First-principles data

When NaLa2FeO6 (R-3) is calculated with PBEsol, the lattice constant a is 5.676 Å, the unit cell dimension c is 13.01 Å, the mass per unit volume is 6.210 g cm⁻³, the average distance from each atom to its closest neighbor is 1.987 Å, the shortest bond length from Na to its first coordination sphere is 2.200 Å and the largest Na–ligand distance in the first coordination shell is 2.200 Å. We ran RPBE on TaWMo2 (P2/m) (+2% (001) biaxial strain) and found that its average DOS within approximately ±0.2 eV of the Fermi level is 0.438 states/eV per atom, its Fermi velocity averaged over the Fermi surface is 6.972 10⁵ m/s, its E_strain is 15.27 meV/atom and its average in-plane stress (σxx + σyy)/2 (tensile > 0) is 7.571 GPa. When YInGa2N4 (R3m) is calculated with PBEsol (remark: doubtful), the mh* (harmonic average over directions) is 0.765 m0. We ran PBEsol on Cu2O (Pn-3m) (-1.2% biaxial strain in the (111) plane) and found that its lowest ω_opt(Γ) (< 0 if imaginary) is 61.12 cm⁻¹. We ran WC on HfNbCrN3 (P3m1) (uniaxial [0001] strain of +2%) and found that its total magnetic moment per atom is 0.4 μB per atom. We ran GFN1-xTB (tight binding) on TiMo3S8 (P-6m2) (remark: doubtful: it relaxed to a cell whose proportions differ from the given one's by over 8%) and found that its GH is 20.91 GPa, its VRH-averaged elastic modulus E is 55.52 GPa, its c11 is 143.7 GPa, its c12 is 46.76 GPa and its c13 is 13.32 GPa. When SnPt3SSe7 (Pm) is calculated with PBE+D3(BJ), the lattice constant a is 6.521 Å, the lattice parameter b is 3.769 Å, the unit cell dimension c is 10.21 Å, the mass per unit volume is 8.529 g cm⁻³, the average distance from each atom to its closest neighbor is 2.518 Å and the lattice parameter β (conventional cell) is 90.46 deg. We ran LDA on rock salt lithium chloride (Fm-3m) (at 6 GPa) and found that its mh* (harmonic average over directions) is 1.068 m0. We ran r2SCAN on W2PtNi (Pmmm) and found that its V/N is 14 A^3/atom. In experiments on PdFe (disordered fcc, Fm-3m), the saturation moment per atom is 1.5 μB (298 K, atomically disordered). When PdFe (R-3m) is calculated with WC, the total magnetic moment per atom is 1.6 μB per atom. When MnFePtNi (P4mm) is calculated with PBEsol, the lattice constant a is 2.678 Å, the unit cell dimension c is 7.045 Å, the mass per unit volume is 11.98 g cm⁻³ and the average distance from each atom to its closest neighbor is 2.535 Å. When ditungsten boride (W2B) (Pbcn) (lattice fixed to that of W2C) is calculated with r2SCAN, the average distance from each atom to its closest neighbor is 2.117 Å and the avg. NN distance at the B site (6 neighbors) is 2.128 Å. We ran CHGNet 0.3.0 (machine-learned potential) on Ba3SnTi2O9 (P4/mmm) and found that its V/N is 14 A^3/atom. We ran PBE0@PBE on a 2D sheet of ordered W0.5Mo0.5Se2 and found that its ionization energy is 5.8 eV. When FeB-type hafnium monosilicide (Pnma) (under biaxial strain of +1.5% in the (001) plane, other dimensions fixed) is calculated with SevenNet-0 (machine-learned potential), the E_strain is 8.195 meV/atom and the average in-plane stress (σxx + σyy)/2 (tensile > 0) is 4.920 GPa. We ran PBE on TiPtSi (F-43m) and found that its computed band gap is 0.9 eV. We ran PBEsol on a sheet of ReSTe and found that its average distance from each atom to its closest neighbor is 2.495 Å, its z_max − z_min of the atomic positions is 3.547 Å, its lattice constant a is 3.196 Å and its avg. NN distance at the Re site (6 neighbors) is 2.570 Å. As measured, Pt (Fm-3m) has a volume of 15.09 Å³/atom (diffraction). When fcc platinum is calculated with SevenNet-l3i5 (machine-learned potential), the V/N is 16 A^3/atom. When TaNbBi2O10 (Pm) is calculated with HSE06, the computed band gap is 1.1 eV. When W2MoSi6 (C222) (+3% biaxial strain in the (001) plane) is calculated with PBEsol, the E_strain is 29.57 meV/atom and the average in-plane stress (σxx + σyy)/2 (tensile > 0) is 11.24 GPa. When AlBiFe2O6 (R3) (uniaxial [0001] strain of +1.5%) is calculated with SCAN, the computed band gap is 1.3 eV. We ran r2SCAN on ThGa12 (Fm-3m) and found that its mass per unit volume is 6.205 g cm⁻³, its average distance from each atom to its closest neighbor is 2.458 Å, its lattice constant a is 10.46 Å and its avg. NN distance at the Ga site (5 neighbors) is 2.490 Å. When InBN2 (C2/m) is calculated with r2SCAN (remark: doubtful: it includes the strain energy of another functional's geometry), the E_form is -0.1 eV atom⁻¹. When Fe2SbTe (P-6m2) (uniaxial [0001] strain of -1.6%) is calculated with HSE06, the maximum site-projected spin moment is 2.528 μ_B. When LaAgHf2O6 (P4/mmm) is calculated with SCAN (remark: doubtful: it includes the strain energy of another functional's geometry), the E_form is -3.3 eV atom⁻¹. When AlBP2 (P3m1) is calculated with PET-OMat-S+D3(BJ) (machine-learned potential), the E_form is -0.2 eV atom⁻¹. We ran MACE-MPA-0 (machine-learned potential) on Y2Al3N5 (I4/mmm) and found that its V/N is 12 A^3/atom. When Ca2SbBr (P-6m2) is calculated with PBE, the V/N is 39 A^3/atom. In experiments on Mg0.25Zn0.75S (alloy, P63mc), the band gap is 3.95 eV (film, 300 K, optical transmission). When ordered Mg0.25Zn0.75S (Pmm2) (+1% (001) biaxial strain) is calculated with HSE06@PBE, the computed band gap is 3.3 eV. We ran PBE on Sc5In2N7 (I4/mmm) (-1% (110) biaxial strain) and found that its computed band gap is 0.2 eV. When a sheet of WHfTe4 (+1% biaxial strain in its plane) is calculated with HSEsol, the computed band gap is 0.0 eV. We ran PBEsol on Hf2Ta3V2C7 (R3m) (+1.2% (0001) biaxial strain) and found that its out-of-plane strain normal to (0001) is -0.821 %.